Simulation summary

In experiments on NiAs (P63/mmc), the volume is 14.07 Å³/atom (diffraction). Calculations on nickeline (NiAs) in P63/mmc with WC yield a mean atomic volume of 14 Å3/atom.
Calculations on WCd6 in Fm-3m with PBEsol yield a ρ_calc of 9.733 g/cc, a mean nearest-neighbour distance of 2.958 Å, a unit cell dimension a of 8.367 Å and an average distance from the Cd site to its 10 nearest neighbors of 2.958 Å.
Calculations on HfTi2VO8 in C222 (+1.6% biaxial strain in the (100) plane) with PET-OMat-S (machine-learned potential) yield a mean atomic volume of 12 Å3/atom.
Calculations on orthorhombic CaInLaSn in Amm2, #38 with AM05 yield an electronic density of states near the Fermi level (within about 0.2 eV) of 0.633 states/eV per atom and an average band velocity magnitude at E_F of 3.027 10⁵ m/s.
With HSE06, we obtain for monoclinic Cs2Te5 in C2/m, #12 a computed energy band gap of 1.2 eV.
Calculations on triclinic C6H12N2PdS4 in P-1, #2 (at 6 GPa) with EV93 yield a harmonic average of the effective mass of holes over crystal directions of 2.233 mₑ.
With HSE06, we obtain for trigonal BaBr6LaNa in P3, #143 a computed energy band gap of 5.2 eV.
With HSEsol, we obtain for rhombohedral Hg4Se2SnTe3 in R3m, #160 a computed energy band gap of 0.0 eV.